| Formula | Space group | Case | Functional | Remark | Result | experiment |
|---|---|---|---|---|---|---|
| SrO | No. 194 | - | r2SCAN | - | relative permittivity ε$_{r}$ (electronic contribution, averaged over directions) 3.618; directionally averaged long-wavelength refractive index 1.902; optical anisotropy Δn (n$_{e}$ − n$_{o}$) 0.035 | SrO (Fm-3m): electronic permittivity = 3.31 (square of refractive index, labelled sodium D line), refractive index = 1.87 (average index) |
| GaAl$_{4}$As$_{4}$Sb | No. 44 | - | PBEsol | doubtful | relative permittivity ε$_{r}$ (electronic contribution, averaged over directions) 10.95; lattice thermal conductivity (κ$_{xx}$ + κ$_{yy}$ + κ$_{zz}$)/3 at 300 K 27.00 W m⁻¹ K⁻¹; mean κ$_{lat}$ of the monoisotopic crystal at T = 300 K 27.26 W m⁻¹ K⁻¹; directionally averaged long-wavelength refractive index 3.309 | - |
| ZnCd$_{2}$Te$_{3}$ | No. 156 | - | r2SCAN | doubtful | relative permittivity ε$_{r}$ (electronic contribution, averaged over directions) 7.697; directionally averaged long-wavelength refractive index 2.774 | - |
| Sr$_{4}$Mg$_{2}$Sb$_{3}$As | No. 8 | - | PBEsol | doubtful | relative permittivity ε$_{r}$ (electronic contribution, averaged over directions) 9.817; directionally averaged long-wavelength refractive index 3.133 | - |
| BaSr$_{2}$Ca$_{2}$Te$_{5}$ | No. 12 | - | PBEsol | - | relative permittivity ε$_{r}$ (electronic contribution, averaged over directions) 6.540; directionally averaged long-wavelength refractive index 2.557 | - |
| Ruddlesden-Popper Sr$_{2}$TiO$_{4}$ | No. 139 | +4.5% shear strain between [100] and [001] | LDA | - | relative permittivity ε$_{r}$ (electronic contribution, averaged over directions) 5.080; directionally averaged long-wavelength refractive index 2.254 | unstrained Sr2TiO4 (I4/mmm): electronic permittivity = 4.5 (powder, infrared reflectivity fit) |
| Sr$_{2}$ZrO$_{3}$F$_{2}$ | No. 129 | - | r2SCAN | - | relative permittivity ε$_{r}$ (electronic contribution, averaged over directions) 3.084; directionally averaged long-wavelength refractive index 1.756; optical anisotropy Δn (n$_{e}$ − n$_{o}$) -0.069 | - |
| Na$_{5}$CuO$_{4}$ | No. 12 | - | PBEsol | doubtful | relative permittivity ε$_{r}$ (electronic contribution, averaged over directions) 4.153; directionally averaged long-wavelength refractive index 2.038 | - |
| ZnMg3SeS3 | Pmm2 | - | r2SCAN | - | relative permittivity ε$_{r}$ (electronic contribution, averaged over directions) 4.281; directionally averaged long-wavelength refractive index 2.069 | - |
| Rb$_{2}$Ag$_{2}$ThO$_{4}$ | No. 12 | - | PBEsol | - | relative permittivity ε$_{r}$ (electronic contribution, averaged over directions) 4.445; directionally averaged long-wavelength refractive index 2.108 | - |
| AgAuBi$_{2}$O$_{4}$ | No. 12 | - | PBEsol | - | relative permittivity ε$_{r}$ (electronic contribution, averaged over directions) 6.912; directionally averaged long-wavelength refractive index 2.629 | - |
| Mg2CdZnSe4 | P-42m | on the lattice of Mg2CdZnS4 | PBEsol | - | relative permittivity ε$_{r}$ (electronic contribution, averaged over directions) 5.902; directionally averaged long-wavelength refractive index 2.429; optical anisotropy Δn (n$_{e}$ − n$_{o}$) -0.029 | - |
| NaBr | No. 136 | - | r2SCAN | - | relative permittivity ε$_{r}$ (electronic contribution, averaged over directions) 2.179; directionally averaged long-wavelength refractive index 1.476; optical anisotropy Δn (n$_{e}$ − n$_{o}$) -0.001 | NaBr (Fm-3m): refractive index = 1.6412 (at 589.3 nm); NaBr (phase not stated): electronic permittivity = 2.6 (squared refractive index extrapolated from visible to infinite wavelength) |
| CaGaAlS4 | Cmcm | - | r2SCAN | - | relative permittivity ε$_{r}$ (electronic contribution, averaged over directions) 4.601; directionally averaged long-wavelength refractive index 2.145 | - |
| LiCd$_{2}$GaSe$_{4}$ | No. 82 | - | PBEsol | doubtful | relative permittivity ε$_{r}$ (electronic contribution, averaged over directions) 6.805; directionally averaged long-wavelength refractive index 2.609 | - |
| InCuSnS3 | P21/m | - | r2SCAN | doubtful | relative permittivity ε$_{r}$ (electronic contribution, averaged over directions) 11.05; directionally averaged long-wavelength refractive index 3.324 | - |
| BeAl$_{2}$SiAs$_{4}$ | No. 121 | - | PBEsol | doubtful | relative permittivity ε$_{r}$ (electronic contribution, averaged over directions) 10.31; directionally averaged long-wavelength refractive index 3.212 | - |
| Sr$_{4}$Bi$_{2}$O | No. 107 | - | PBEsol | doubtful | relative permittivity ε$_{r}$ (electronic contribution, averaged over directions) 10.01; directionally averaged long-wavelength refractive index 3.163 | - |
| Ba$_{3}$Be$_{3}$AsP$_{2}$H$_{3}$ | No. 146 | - | r2SCAN+D3(BJ)-ATM | - | relative permittivity ε$_{r}$ (electronic contribution, averaged over directions) 8.126; directionally averaged long-wavelength refractive index 2.851 | - |
| Mg2Au4SeS7 | P1 | - | PBEsol | doubtful | relative permittivity ε$_{r}$ (electronic contribution, averaged over directions) 13.57; directionally averaged long-wavelength refractive index 3.684 | - |
| Cd2Al2O5 | Ima2 | - | PBEsol | doubtful | relative permittivity ε$_{r}$ (electronic contribution, averaged over directions) 4.352; directionally averaged long-wavelength refractive index 2.086 | - |
| CsRbHfCl$_{4}$Br$_{2}$ | No. 119 | - | PBEsol | - | relative permittivity ε$_{r}$ (electronic contribution, averaged over directions) 3.156; directionally averaged long-wavelength refractive index 1.776; optical anisotropy Δn (n$_{e}$ − n$_{o}$) 0.041 | - |
| Ca$_{2}$CdZn$_{2}$Te$_{5}$ | No. 119 | - | r2SCAN+D4 | - | relative permittivity ε$_{r}$ (electronic contribution, averaged over directions) 5.994; directionally averaged long-wavelength refractive index 2.448 | - |
| NaLiCdO$_{2}$ | No. 12 | - | r2SCAN+D4 | - | relative permittivity ε$_{r}$ (electronic contribution, averaged over directions) 3.774; directionally averaged long-wavelength refractive index 1.943 | - |
| CaZn$_{3}$SeTe$_{3}$ | No. 160 | - | PBEsol | doubtful | relative permittivity ε$_{r}$ (electronic contribution, averaged over directions) 7.512; directionally averaged long-wavelength refractive index 2.741 | - |
| InAl3PAs3 | Pmm2 | -3% uniaxial strain along [010] | AM05 | doubtful | relative permittivity ε$_{r}$ (electronic contribution, averaged over directions) 10.08; directionally averaged long-wavelength refractive index 3.175 | - |
| CsRbGeBr$_{3}$Cl | No. 107 | - | PBEsol | doubtful | relative permittivity ε$_{r}$ (electronic contribution, averaged over directions) 5.254; directionally averaged long-wavelength refractive index 2.292 | - |
| TlSe$_{3}$Cl | No. 160 | - | LDA | doubtful | relative permittivity ε$_{r}$ (electronic contribution, averaged over directions) 8.514; directionally averaged long-wavelength refractive index 2.918 | - |
| In$_{2}$LuAlSe$_{4}$S$_{2}$ | No. 1 | - | r2SCAN | - | relative permittivity ε$_{r}$ (electronic contribution, averaged over directions) 8.274; directionally averaged long-wavelength refractive index 2.876 | - |
| CsRhTe$_{2}$ | No. 166 | - | PBEsol | doubtful | relative permittivity ε$_{r}$ (electronic contribution, averaged over directions) 17.60; lattice thermal conductivity (κ$_{xx}$ + κ$_{yy}$ + κ$_{zz}$)/3 at 300 K 1.912 W m⁻¹ K⁻¹; lattice contribution to the thermal conductivity normal to the c axis at 300 K 2.299 W m⁻¹ K⁻¹; c-axis κ$_{lat}$ at 300 K 1.139 W m⁻¹ K⁻¹; mean κ$_{lat}$ of the monoisotopic crystal at T = 300 K 1.919 W m⁻¹ K⁻¹; directionally averaged long-wavelength refractive index 4.195 | - |
| cubic BaTiO$_{3}$ | - | - | r2SCAN | - | relative permittivity ε$_{r}$ (electronic contribution, averaged over directions) 6.041; directionally averaged long-wavelength refractive index 2.458; optical anisotropy Δn (n$_{e}$ − n$_{o}$) 0.000 | refractive index = 2.42 (cubic, mean index); BaTiO3 (P4mm): electronic permittivity = 5.76 (square of refractive index), size of the birefringence = 0.07 (single crystal) |
| InAl$_{4}$P$_{5}$ | No. 119 | - | EV93 | - | relative permittivity ε$_{r}$ (electronic contribution, averaged over directions) 7.739; directionally averaged long-wavelength refractive index 2.782 | - |